hexagonal NbPI (P$\bar{6}$m2), 1.5 GPa by rev-vdW-DF2 => density of states within about 0.2 eV of the Fermi level 0.652 states/eV per atom
trigonal SiGe (P3m1), -0.8% equibiaxial strain in (0001) by PBE => volume 22 Å³ per atom
monoclinic BiFePbO$_5$ (C2/m) by PBE+U => lattice constant a 11.86 Å, lattice constant b 6.011 Å, lattice constant c 6.738 Å, β of the conventional cell 96.50 °
rhombohedral In$_2$O$_3$ (R$\bar{3}$) by r²SCAN+rVV10 => shear modulus (Hill average) 65.51 GPa, Young's modulus (Hill average) 170.7 GPa, elastic constant C11 291.8 GPa, elastic constant C12 133.5 GPa, elastic constant C13 82.65 GPa; vs experimental value: In2O3 (phase not stated): Young's modulus = 160.03 GPa (film, 298 K, crystallised by plasma bombardment at -800 V bias, on glass, 30 nm indentation depth, nanoindentation)
Pb5CdTe6 (C2/m), -1% uniaxial strain along [100] by PBEsol (remark: doubtful: the gap is so narrow that the bands may be inverted) => electron effective mass 0.17 electron masses
wurtzite GaN (P6$_3$mc) by GFN1-xTB (tight binding) => elastic constant C44 42.48 GPa, Poisson's ratio (Hill average) 0.270, Vickers hardness (empirical estimate) 7.990 GPa, longitudinal speed of sound in a polycrystal 5.598 km/s, transverse speed of sound in a polycrystal 3.140 km/s, elastic Debye temperature 443.0 K; vs experimental value: C44 = 105 GPa (wurtzite, single crystal, bulk), Poisson's ratio = 0.183 (298 K), microindentation hardness = 10.2 GPa (wurtzite), longitudinal speed of sound = 8 km/s (wurtzite), transverse speed of sound = 4.44 km/s (from the single-crystal elastic constants), Debye temperature = 600 K (298 K)
T′-La2PdO4 (I4/mmm) by SCAN (remark: doubtful) => density of states within about 0.2 eV of the Fermi level 0.227 states/eV per atom
10H-SiC (P3m1), +2% [1$\bar{1}$00] uniaxial strain by PBE => computed smallest direct gap 3.044 eV; vs experimental value: unstrained SiC (3C, F-43m): smallest direct gap = 6.0 eV (298 K)
rhombohedral RhCo (R$\bar{3}$m), -1.5% equibiaxial strain in (0001) by PBE => strain normal to the (0001) plane 0.786 %
monoclinic CoPt$_3$GeSi$_3$ (Pm), +1.5% [100] uniaxial strain by PBE => lattice constant a 5.586 Å, lattice constant b 3.536 Å, lattice constant c 5.997 Å, density 11.23 g/cm³, mean distance to the nearest neighbour 2.403 Å, shortest distance from Ge to its first shell of neighbours 2.445 Å
L12 Fe$_3$Al (Pm$\bar{3}$m) by PET-OMat-S (machine-learned potential) => lowest optical phonon at the zone centre (negative if imaginary) 221.2 cm⁻¹
cubic CrCo$_2$Al (Fm$\bar{3}$m) by r2SCAN => density of states within about 0.2 eV of the Fermi level 0.598 states/eV per atom, mean Fermi velocity 2.095 10⁵ m/s, spin polarisation near the Fermi level 94.77 %, largest spin moment on one atom 1.614 μB
trigonal Zn6SeSTe4 (P3, no. 143) by HSE06@PBE => computed smallest direct gap 1.595 eV
ScInN2 (P4/mmm), +3.6% uniaxial strain along [110] by PBE (remark: without LO-TO splitting) => highest zone-center phonon 509 cm⁻¹
monoclinic NbW$_3$S$_2$Se$_6$ (Cm) by PBE+D3(BJ) => shortest distance from S to its first shell of neighbours 2.412 Å, longest distance from S to its first shell of neighbours 2.453 Å
Zr5C3Si2 (R-3m), at 6 GPa by LDA (remark: doubtful: the average over energy may be far from the value at the Fermi level itself, and can even change the other way) => density of states within about 0.2 eV of the Fermi level 0.280 states/eV per atom
tetragonal BaTiO3 (P4mm) by rev-vdW-DF2 => volume 13 Å³ per atom; vs experimental value: volume = 12.86 Å³/atom (diffraction)
trigonal HfSiCSn (P3m1) by SevenNet-l3i5 (machine-learned potential) => elastic constant C11 165.7 GPa, elastic constant C12 88.92 GPa, elastic constant C13 53.74 GPa, elastic constant C33 251.7 GPa, elastic constant C44 -17.41 GPa
cubic TiAu (Pm$\bar{3}$m), at the lattice parameters of TiPd by r2SCAN => density of states within about 0.2 eV of the Fermi level 0.695 states/eV per atom, mean Fermi velocity 3.757 10⁵ m/s, spin polarisation near the Fermi level 12.76 %, largest spin moment on one atom 0.678 μB; vs experimental value: unstrained TiAu (orthorhombic Pmma): ordered moment = 0.15 μB (for Ti, neutron diffraction)
stannite Cu$_2$CdSnSe$_4$ by PBEsol => formation energy -0.3 eV per atom
rock-salt NaF by MACE-MPA-0+D3(BJ) (machine-learned potential) => volume 13 Å³ per atom; vs experimental value: volume = 12.44 Å³/atom (303 K, diffraction)
Zn2SSe (P3m1) by PBE => formation energy -0.7 eV per atom
trigonal Pd$_3$AuSn$_2$ (P$\bar{3}$m1), -1% [1$\bar{1}$00] uniaxial strain by PBE => density of states within about 0.2 eV of the Fermi level 0.342 states/eV per atom
monoclinic W$_4$STe$_7$ (Pm) by rVV10 (remark: doubtful: it includes the strain energy of another functional's geometry) => formation energy 0.0 eV per atom